First-principles data

Formula & Symmetry & System & Theory & Remark & Result & experiment \\
\hline
2H-Si₀.₅Ge₀.₅ & - & P at the Ge position (P_Ge), 1 out of 24 & MACE-MPA-0 (machine-learned potential) & - & substitution energy -0.18 eV & - \\
NiPd₃Ge₂Si₂ & Pm & - & PBEsol & - & volume 14.6 Å³ per atom & - \\
TaAsO₅ & P4/nmm & - & r2SCAN & doubtful: it includes the strain energy of another functional's geometry & formation energy -2.22 eV per atom & - \\
Mg₄P₂Se & P4/mmm & neutral P vacancy (V_P), pure-element reservoirs, 28-atom supercell & PET-OMAD-S (machine-learned potential) & - & formation energy 0.56 eV & - \\
PdNiGaAs & Pmn2₁ & (0 1 0)-oriented surface, 11.3 Å thick film & PBEsol & - & surface energy 1.47 J/m² & - \\
VW2Si6 & Immm & - & PBE & doubtful: it includes the strain energy of another functional's geometry & formation energy -0.33 eV per atom & - \\
TiReSi & P31m & - & PBEsol & - & lattice constant a 6.757 Å; lattice constant c 3.207 Å & - \\
SbAlSe₃ & P3m1 & neutral Se vacancy (V_Se) (next to 3 Sb), 35-atom simulation cell & PBE+D3(BJ) & - & mean outward shift of the defect site's first shell of neighbours -0.164 Å; largest shift of a host atom 0.190 Å & - \\
scheelite-type NaO₄I & - & (0 0 1)-oriented surface, 8.8 Å thick film & PBEsol & - & surface energy 0.20 J/m² & - \\
FeB-type HfSi & Pnma & - & r2SCAN & - & volume 16.9 Å³ per atom & volume 16.97 Å³/atom (diffraction) \\
Ga₃As₂Sb & I-4m2 & (1 0 0)-oriented surface, 4.2 Å thick film & BLYP & doubtful: it includes the strain energy of another functional's geometry & surface energy 0.27 J/m² & - \\
CoFe & - & slab cut parallel to the (010) plane, ~10 Å slab cut parallel to {110} of the cubic parent structure, with Ti occupying the outermost Fe sites & PBEsol & doubtful & magnetic moment 1.28 μB per atom & - \\